| Compound | Space group | System | Functional | Remark | Result | measured |
|---|---|---|---|---|---|---|
| rutile titania | No. 136 | uniaxial [001] strain of -1.6% | DFT (r2SCAN) | doubtful | me* 0.85 m0 | unstrained TiO2 (anatase, I41/amd): electron mass = 1 m_e (smallest effective mass, slightly oxygen-deficient) |
| In3GaSb4 | P-43m | - | DFT-PBEsol | doubtful; without LO-TO splitting | top zone-centre optical mode 188 cm^-1 | - |
| Gd2IrCo2Ge5 | No. 46 | - | PBE+U | - | cell volume per atom 17 A^3/atom | - |
| Si4CGe3 | No. 38 | uniaxial [010] strain of -1.6% | DFT (r2SCAN) | doubtful | DOS within ~0.2 eV of EF 0.096 states/eV per atom | - |
| GdCuAl | No. 194 | - | DFT-PBE | - | cell volume per atom 20 A^3/atom | - |
| Ni3Au3Sn2 | No. 38 | - | WC | doubtful: it includes the strain energy of another functional's geometry | formation energy from the elements 0.0 eV/atom | - |
| antiperovskite Na3OI | - | -1.2% (001) biaxial strain | RPBE | - | strain energy 1.116 meV/atom; mean in-plane normal stress in the tension-positive convention -0.644 GPa | - |
| HgSiN2 | No. 160 | - | DFT (r2SCAN) | - | cell volume per atom 12 A^3/atom | - |
| InGa3Al2P6 | No. 8 | - | MACE-MPA-0 (machine-learned potential) | without LO-TO splitting | top zone-centre optical mode 428 cm^-1 | - |
| antimony sulfobromide (SbSBr) | No. 62 | +0.75% (001) biaxial strain | PBE+D3(BJ) | - | lattice parameter a 8.242 angstrom; unit-cell parameter b 3.959 angstrom; unit cell dimension c 9.651 angstrom; density ρ 4.929 g/cm^3; mean distance to the closest neighbouring atom 2.653 angstrom; shortest bond length from Sb to its first coordination sphere 2.510 angstrom | SbSBr (Pnma): a = 8.178, b = 3.934, c = 9.7 Å (diffraction, on the paper's own axes); unstrained SbSBr (Pnma): density = 4.94 g/cm³ (298 K, X-ray) |
| SbAgF4 | R-3m | - | SevenNet-0 (machine-learned potential) | - | GH 17.69 GPa; modulus of elasticity (Hill average) 48.58 GPa; C11 103.1 GPa; C12 63.83 GPa; C13 45.33 GPa; C33 75.52 GPa | - |
| BiPd | No. 194 | - | DFT-PBE | - | DOS within ~0.2 eV of EF 0.491 states/eV per atom; ⟨vF⟩ 8.206 10⁵ m/s | - |